First-principles data

[HSE] ZnBeWMoN4 (space group R3m, no. 160): computed VBM–CBM gap = 0.61 eV
[HSE] CdTh5Se4 (space group Cmcm, no. 63): computed VBM–CBM gap = 0.00 eV
[r2SCAN+rVV10] TlHg3O2F3 (space group P63mc, no. 186): computed VBM–CBM gap = 0.66 eV
[r2SCAN+rVV10] pyrite-type MgTe2: computed VBM–CBM gap = 1.34 eV
[r2SCANh] fergusonite LaNbO4 (space group C2/c, no. 15): computed VBM–CBM gap = 5.19 eV; vs observed: optical gap = 4.35 eV (from a fit that allows for excitons, at an unstated temperature, by diffuse reflectance, on a powder)
[GW (G₀W₀@r2SCAN)] MgAl2Se4 (space group R-3m, no. 166), start: r²SCAN: computed VBM–CBM gap = 2.83 eV
[r2SCAN+D4] alpha-Bi5O7I: computed VBM–CBM gap = 3.20 eV; vs observed: band gap = 2.59 eV (orthorhombic, powder, UV-Vis diffuse reflectance)
[GW (G₀W₀@r2SCAN)] CsTaS4 (space group P21, no. 4): computed VBM–CBM gap = 2.86 eV
[DD-RSH-CAM with spin-orbit coupling] NbO(PO4) (space group I-4m2): computed VBM–CBM gap = 5.13 eV
[r²SCAN] FePd6Au (space group P4/mmm): computed VBM–CBM gap = 0.00 eV
[r²SCAN] Co3B2 (space group P63/mmc, no. 194): computed VBM–CBM gap = 0.00 eV
[r²SCAN] Fe2BP (space group P21, no. 4), nonmagnetic calculation: computed VBM–CBM gap = 0.16 eV
[HSE] CsK2Sb (space group Fm-3m): computed VBM–CBM gap = 1.62 eV; vs observed: band gap = 1.0 eV (cubic, p-type photocathode)
[r²SCAN] CaAg2HfO4 (space group C2/m, no. 12): computed VBM–CBM gap = 2.46 eV
[r²SCAN] NiPd2Cu2Au (space group P4/mmm): computed VBM–CBM gap = 0.00 eV
[HSE] Y6TiF22 (space group P-1, no. 2): computed VBM–CBM gap = 6.09 eV
[r²SCAN] Mg19C3N7S2I (space group P63/mmc, no. 194): computed VBM–CBM gap = 1.39 eV
[G0W0 with spin-orbit coupling] TaNb2N5 (space group Cmcm, no. 63): computed VBM–CBM gap = 1.60 eV
[r²SCAN] HfTiMn3Si (space group R3m): computed VBM–CBM gap = 0.00 eV
[r2SCAN+U] Ni3MoO6 (space group R-3): computed VBM–CBM gap = 2.00 eV
[r²SCAN] TiCrSn4 (space group P6222, no. 180): computed VBM–CBM gap = 0.00 eV
[r2SCAN+rVV10] AgCu2AsO4 (space group I4/mcm, no. 140): computed VBM–CBM gap = 0.87 eV
[HSE06+D3] PdTe15O31 (space group P1, no. 1): computed VBM–CBM gap = 3.39 eV
[r2SCAN+rVV10] MgHfPt2Sb2 (space group P-4m2): computed VBM–CBM gap = 0.00 eV
[r2SCAN+rVV10] CoFeC2N6H12S4 (space group P1, no. 1): computed VBM–CBM gap = 0.15 eV
[HSE] RbLi(NO3)2 (space group P21, no. 4): computed VBM–CBM gap = 5.31 eV
[r²SCAN] CaAl2SiC3 (space group Pnma, no. 62): computed VBM–CBM gap = 1.20 eV
[r²SCAN] CaAgCuCl4 (space group Pnma): computed VBM–CBM gap = 2.36 eV
[HSE] ordered Sr0.5Ca0.5S (space group P4/nmm, no. 129): computed VBM–CBM gap = 3.42 eV
[r2SCAN+rVV10] Ir2MoO7 (space group P21): computed VBM–CBM gap = 0.00 eV
[HSE] NaTi(HF2)F4 (space group P-1, no. 2): computed VBM–CBM gap = 6.65 eV
[r2SCAN+U+rVV10] CuHgO2 (space group C2/m, no. 12): computed VBM–CBM gap = 1.36 eV